SrMo2O4(AsO4)2 (P21/c) by r²SCAN -> calculated VBM–CBM gap 3.14 eV
trigonal Pd2AgSe3 (P-3m1) by HSE06 -> calculated VBM–CBM gap 0.18 eV
β-K2SO4-type rubidium tetrabromozincate by HSE06 -> calculated VBM–CBM gap 4.94 eV
Ba2BiInS5 (Cmc21) by HSE06 -> calculated VBM–CBM gap 2.27 eV [lab value: band gap 1.55 eV]
chalcopyrite copper gallium telluride (I-42d) by DD-RSH-CAM with spin-orbit coupling -> calculated VBM–CBM gap 1.48 eV [lab value: band gap 1.23 eV (chalcopyrite)]
orthorhombic GdGaO3 (gadolinium orthogallate) (Pnma) by r²SCAN -> calculated VBM–CBM gap 4.57 eV
YSe2 (Immm) by HSE06 -> calculated VBM–CBM gap 1.02 eV
monoclinic Cs2HgI4 (cesium tetraiodomercurate) (P2_1/m) by HSE06 -> calculated VBM–CBM gap 2.82 eV
orthorhombic ordered GeSe0.5S0.5 (Pmc2_1) by HSE06 -> calculated VBM–CBM gap 1.60 eV [lab value: GeSe0.5S0.5 (alloy, Pnma): band gap 1.38 eV (polarised absorption and photoreflectance)]
tetragonal Ni4ErP2 (P4_2/mnm) by r²SCAN (remark: 4f levels left out) -> calculated VBM–CBM gap 0.00 eV
trigonal Al3Sr3Ge2SbO14 (P321) by DD-r2SCANH with spin-orbit coupling -> calculated VBM–CBM gap 7.30 eV
cubic GaSc3O6 (Ia-3) by HSE06 -> calculated VBM–CBM gap 4.40 eV
tetragonal Ag5B3 (I4/mcm) by r²SCAN -> calculated VBM–CBM gap 0.00 eV
AgZnGaTe3 (P-4) by DD-r2SCANH with spin-orbit coupling -> calculated VBM–CBM gap 1.07 eV
orthorhombic Ba2NaO (Cmme) by rev-vdW-DF2 -> calculated VBM–CBM gap 0.00 eV
triclinic GaZn3CuS5 (P1) by r²SCAN -> calculated VBM–CBM gap 1.80 eV
orthorhombic Ta2SrBaO7 (Immm) by HSE06 -> calculated VBM–CBM gap 3.76 eV
scheelite-type lithium samarium molybdate (I-4) by HSE06 (remark: 4f levels left out) -> calculated VBM–CBM gap 4.91 eV
yttrium orthoaluminate perovskite by r²SCAN -> calculated VBM–CBM gap 6.25 eV
SrCd3O4 (Cmmm) by r2SCAN0 -> calculated VBM–CBM gap 2.56 eV
tetragonal Nd5NaSe8 (I-4) by HSE06 (remark: 4f levels left out) -> calculated VBM–CBM gap 2.33 eV
tetragonal Mn2RaP2 (I4/mmm) by HSE06 -> calculated VBM–CBM gap 1.13 eV
wurtzite-derived Zn2PN3 by G0W0 with spin-orbit coupling -> calculated VBM–CBM gap 4.42 eV [lab value: band gap 3.7 eV (powder, diffuse reflectance)]
double perovskite InBa2SbO6 by HSE06 -> calculated VBM–CBM gap 2.62 eV
monoclinic Sc5Se5S2 (C2/m) by r²SCAN -> calculated VBM–CBM gap 0.00 eV
Cu2BeSnS4 (I-42m) by r2SCAN+rVV10 -> calculated VBM–CBM gap 0.35 eV
orthorhombic Zr2HfN4 (Pnma) by r²SCAN -> calculated VBM–CBM gap 1.39 eV
InAsS (Pnma) by rev-vdW-DF2 -> calculated VBM–CBM gap 0.91 eV
orthorhombic InBi3O7 (C222_1) by r2SCAN+rVV10 -> calculated VBM–CBM gap 0.24 eV
monoclinic SnHgS3 (P2_1/m) by HSE06+D3 -> calculated VBM–CBM gap 1.34 eV
trigonal Ti4Li2O9 (P-3c1) by r2SCANh -> calculated VBM–CBM gap 4.36 eV
InCr(BO3)2 (R-3) by r2SCAN+U -> calculated VBM–CBM gap 3.52 eV